Calculated properties

Sc2CS [R-3m]
functional: r²SCAN
mass density: 3.65 g/cm³
formation energy with respect to competing phases: -62 meV/atom
cohesive energy: 6.21 eV atom⁻¹

Lu2NiSn6 [Cmmm], (130) surface, no spin
functional: r²SCAN
γ_surf: 0.83 J m-2

CaSiAs2 [I-42d]
functional: HSEsol
enthalpy of formation: -0.67 eV atom⁻¹

CuScW2O8 [C2/c]
functional: r²SCAN
V/N: 11.4 Å3/atom

HoIrGe [Pnma]
functional: r²SCAN
K0: 150 GPa

TiWC2(10-10) slab [P63/mmc]
functional: r²SCAN
remark: on (10−10), with the saddle 0.88 eV below the gas
DFT-r2SCAN reaction barrier for N2 dissociation starting from the free molecule and clean surface: 0.00 eV

K3Ni2TaO6 [C2/m], (10-1) surface
functional: r2SCAN+U
γ_surf: 0.56 J m-2

Ca2Ag2Bi2Ge2(OH)2S7 [P21/m]
functional: r2SCAN+rVV10
V/N: 18.8 Å3/atom

yttrium trialuminide [P63/mmc]
functional: r²SCAN
mass density: 3.63 g/cm³
cohesive energy: 4.13 eV atom⁻¹
electronic density of states at the Fermi level N(EF): 0.442 per eV per atom
expt.: YAl3 (hexagonal, high-temperature): density = 3.6 g/cm³

NdNi2Ge2 [I4/mmm]
functional: r²SCAN
modulus of rigidity (G): 54 GPa
modulus of elasticity in tension: 142 GPa

MgSc2O4 [P4122]
functional: HSEsol
calculated bandgap energy: 6.19 eV

KRh2As2(001) slab [I4/mmm]
functional: RPBE
RPBE-calculated carbon adsorption energy ΔE_C*: 5.20 eV
ΔE_ads(CH3) at the RPBE level: 1.68 eV
E_ads(C) − E_ads(CH3) (RPBE): 3.52 eV

ilmenite-type calcium tin oxide
functional: r²SCAN
mass density: 5.14 g/cm³
formation energy with respect to competing phases: 13 meV/atom
cohesive energy: 5.26 eV atom⁻¹
expt.: CaSnO3 (perovskite type, Pnma): density = 5.572 g/cm³ (X-ray cell volume)

Fe5Zn3Sb [I4/m]
functional: r²SCAN
largest atom-resolved magnetic moment: 2.86 Bohr magnetons
saturation magnetic polarisation Js: 1.20 T
Fermi-level spin polarization magnitude: 33 %
energetic preference for ferromagnetism over the lowest-lying alternative ordering: 5 meV per magnetic atom

PdAl4F15 [P-1]
functional: r²SCAN
remark: the magnetic order is undecided
net magnetization: 0.05 μB/atom

NaAgAl2O4 [P-3m1]
functional: r2SCAN+rVV10
mass density: 5.11 g/cm³
formation energy with respect to competing phases: 2 meV/atom
cohesive energy: 5.43 eV atom⁻¹

Hf5Zr2N2 [C2/m]
functional: r²SCAN
modulus of rigidity (G): 60 GPa
modulus of elasticity in tension: 159 GPa

GdPd15SbSe31 [P1]
functional: r2SCAN+rVV10
V/N: 22.2 Å3/atom

NbCu2Au15In2(100) slab [Pm], differently terminated
functional: r²SCAN
γ_surf: 0.89 J m-2

ScSn [Cmcm]
functional: r²SCAN
K0: 76 GPa

NbTcOsAl [F-43m]
functional: r²SCAN
V/N: 14.9 Å3/atom

Be4TeSe3(10-11) slab [P3m1]
functional: r2SCAN+rVV10
remark: may be polar
γ_surf: 0.63 J m-2

KCuThS3 [Cmcm]
functional: r²SCAN
calculated bandgap energy: 2.26 eV
expt.: optical gap = 2.95 eV (at an unstated temperature, by optical spectroscopy)

silver tetrachlorogallate [P-42c]
functional: HSE
calculated bandgap energy: 4.71 eV

Ir3O7 [C2/c]
functional: r²SCAN
enthalpy of formation: -0.81 eV atom⁻¹

Nb3Co2Au3(001) slab [P4mm]
functional: r²SCAN
remark: on the first side of (001), next to Au
dissociation barrier of adsorbed H2O (r2SCAN): 1.43 eV
DFT-r2SCAN reaction barrier for H2O dissociation starting from the free molecule and clean surface: 1.16 eV
r2SCAN dissociative adsorption energy of H2O (adjacent fragments): 0.51 eV
r²SCAN transition state energy for dissociative chemisorption of H2O: 1.16 eV

TiCoP(210) slab [Pnma]
functional: RPBE
remark: on (210), next to Co and Ti
activation barrier Ea for N2(ads) dissociation calculated with the RPBE functional: 2.19 eV
dissociative adsorption barrier of gas-phase N2 (RPBE): 1.79 eV
RPBE dissociative adsorption energy of N2 (adjacent fragments): 1.63 eV
RPBE energy of the N2 dissociation transition state relative to the gas-phase molecule and clean surface: 1.79 eV

Ni8Ga8H [P4/mmm], NSP calculation
functional: r²SCAN
V/N: 11.4 Å3/atom

Zr4Ge4Sb3As(001) slab [P4mm]
functional: RPBE
RPBE-calculated hydrogen adsorption energy ΔE_H*: -0.07 eV

In7Ga24SbO48 [P1]
functional: HSE
V/N: 11.5 Å3/atom

HfNi3Cu2 [R3m]
functional: r²SCAN
enthalpy of formation: -0.29 eV atom⁻¹

Cd2Zn5I12 [P21/m]
functional: r2SCAN+rVV10
K0: 15 GPa